First-principles data

[vdW-DF-cx] Sc5HfAg4 (space group P4/mmm) (remark: doubtful: it includes the strain energy of another functional's geometry): heat of formation = -0.23 eV/atom
[r²SCAN] Pd4Ir4Si3Ge (space group I4mm) (remark: without LO-TO splitting): highest phonon wavenumber at q = 0 (without LO–TO splitting) = 447 cm^-1
[r²SCAN] Ti3Ru3IrPt2Sn3 (space group Imm2), uniaxial [100] strain of +0.75%: lattice parameter along the a axis = 4.185 Å, b-axis length = 12.39 Å, lattice parameter c = 7.317 Å, calculated density = 12.12 g/cm^3, mean nearest-neighbour (NN) spacing = 2.739 Å, shortest Ti–neighbor distance in the first coordination shell = 2.719 Å
[PET-OMAD-S+D3(BJ) (machine-learned potential)] CaZrSeO6 (space group P312), +0.8% biaxial strain in the (11-20) plane: energy difference ΔE with respect to the unstrained lattice = 0.766 meV per atom, mean biaxial stress (tension positive) = 1.201 GPa
[GGA-PBEsol] PbZn2O3 (space group Immm), at 10 GPa: hole effective mass mh* harmonically averaged over directions = 0.769 m_e
[DFT-LDA] wurtzite MgTe (space group P63mc): calculated electronic band gap = 2.21 eV [expt.: band gap 3.49 eV (β, wurtzite, direct)]
[HSE] Ni3AuIn5Sn3 (space group Cm): mean atomic volume = 20.6 A^3/atom
[r²SCAN] CuCdGaS3 (space group Cm), P1 ordered phase, 57% dissimilar pairs: heat of formation = -0.72 eV/atom
[HSE03] L10 CoPt (space group P4/mmm), (001) plane strained biaxially by -2.25%, remaining dimensions unchanged (remark: doubtful: the run may have ended in a false, metastable or unconverged electronic or spin state): magnetic moment per atom = 1.29 μB/atom [expt.: unstrained CoPt (P4/mmm): net moment 1.2 μB/atom]
[HSE] In3Ga4P6As (space group Cm), ε_biax = -2.25% in the (100) plane: calculated electronic band gap = 1.90 eV
[SevenNet-l3i5 (machine-learned potential)] Y3Co2In3 (space group P-62m): lowest zone-centre optic mode frequency (negative when imaginary) = 74.91 cm^-1
[GGA-PBEsol] LaCo2SiN (space group Cmcm): reflectivity R(λ = 589 nm) = 52.99 %, real part of the complex refractive index at 589 nm = 2.729, optical extinction coefficient at a wavelength of 589 nm = 3.052, real part of the complex refractive index at 193 nm = 1.887, optical extinction coefficient at a wavelength of 193 nm = 1.756
[MACE-MPA-0 (machine-learned potential)] Mn3Co3Pt2Ni2 (space group P4mm): B0 = 171 GPa
[PET-OMAD-S+D3(BJ) (machine-learned potential)] AlAsSiS (space group P3m1), ε_biax = +1% in the (0001) plane: energy difference ΔE with respect to the unstrained lattice = 1.718 meV per atom, mean biaxial stress (tension positive) = 1.385 GPa
[HSE] KNaSr2Cl6 (space group R3): heat of formation = -2.36 eV/atom
[PET-OMat-S (machine-learned potential)] CsTiSe2 (space group C2/c), ε_biax = -3% in the (100) plane: mean atomic volume = 36.3 A^3/atom